Computed values

HSE06 gives orthorhombic LaTiTaO₆ [Pna2₁] a computed band-gap energy of 4.58 eV.

r2SCAN+U predicts that monoclinic Li₄Ni₃Ti₃Nb₂O₁₆ [Cm] has an E_form of -2.60 eV/atom.

r2SCANh predicts that rhombohedral CuFeO₃ [R3̄] has a computed minimum direct energy gap of 1.52 eV, a density ρ of 5.78 g cm⁻³ and an energy relative to competing phases of 68 meV per atom.

AMSET without the carriers' screening of phonons (r2SCAN's bands fitted to HSE06's, with spin-orbit coupling) predicts that wolframite-type MgWO₄ [P2/c] has a fraction of electron scattering due to polar phonons in the pure crystal at 900 K of 99 %, a thermoelectric power factor (PF) anisotropy ratio, best/worst axis, with electron doping optimised for the best axis (AMSET, T = 900 K) of 7.2, a peak n-type thermoelectric power factor S²σ at 900 K along the most favorable axis, from AMSET of 3.0 μW/(cm K²), an AMSET n-type conductivity at 900 K for n = 10¹⁹ cm⁻³ of 1 S/cm and an electron mobility at n = 10¹⁹ cm⁻³ and 900 K (AMSET) of 0.0 cm2/V·s.

r²SCAN predicts that hexagonal ScHf₃Zr₂ [P6mm] has a density ρ of 9.42 g cm⁻³, a cohesion energy of 5.74 eV/atom and a density of states at the Fermi energy of 0.504 per eV per atom.

HSE06 gives monoclinic Ga₃AlN₄ [Pm] a computed minimum direct energy gap of 3.72 eV. In the lab, Ga3AlN4 (alloy, P63mc) shows a band gap of 3.95 eV (film, 106 nm, 300 K, spectroscopic ellipsometry).

r²SCAN gives orthorhombic Ac₂Ag₅Zn₅ [Pmmm] a net magnetization of 0.00 μB/atom.

r2SCAN+U+rVV10 gives trigonal ZrVCl₆ [P3̄1c] (remark: the magnetic order is undecided) a maximum local moment m_max of 2.45 μB, a magnetisation μ0M of 0.00 T and a magnetic energy difference ΔE = E_other − EFM (lowest-energy other order) of 0.0 meV per magnetic atom.

r2SCAN+U gives tetragonal Gd₂CuO₄ [I4/mmm] a maximum local moment m_max of 6.85 μB, a magnetisation μ0M of 0.00 T and a magnetic energy difference ΔE = E_other − EFM (lowest-energy other order) of -59 meV per magnetic atom.

r²SCAN gives the (001) facet of monoclinic Zr₈O₃N [P2/m] a surface energy per unit area of 1.86 J m⁻².

r2SCAN+DMFT at 600 K with no U on the anions predicts that LiV2O5 [Pmn21] has an E(α = 5 μm⁻¹) in DMFT (insulator) of 1.0 eV, an α_sol (200 nm film, DMFT) of 52.8 %, a DMFT absorption coefficient at 633 nm of 3.6 per μm and a DMFT reflectance at 633 nm of 13 %.

r²SCAN predicts that rutile SnO2 [P42/mnm] has a κph,a (300 K, r2SCAN BTE) of 39.24 W/(m K), a BTE-calculated b-direction phonon thermal conductivity κph at room temperature in r2SCAN of 39.24 W/(m K), a κph ∥ c (300 K, BTE, r2SCAN) of 59.88 W/(m K), a r2SCAN BTE mean free path Λ50 at 50% thermal conductivity accumulation at room temperature of 79.9 nm, a directionally averaged lattice thermal conductivity κl at room temperature for a monoisotopic composition (Peierls–Boltzmann equation, r2SCAN) of 48.75 W/(m K) and a four-phonon contribution to the total scattering rate of heat-carrying phonons at room temperature (BTE, r2SCAN) of 3.8 %. Measurements on it find a thermal conductivity of 55 W/(m K) (rutile, in the basal plane) and a thermal conductivity of 51.4 W/(m K) (tetragonal, single crystal, along c, 298 K, laser flash).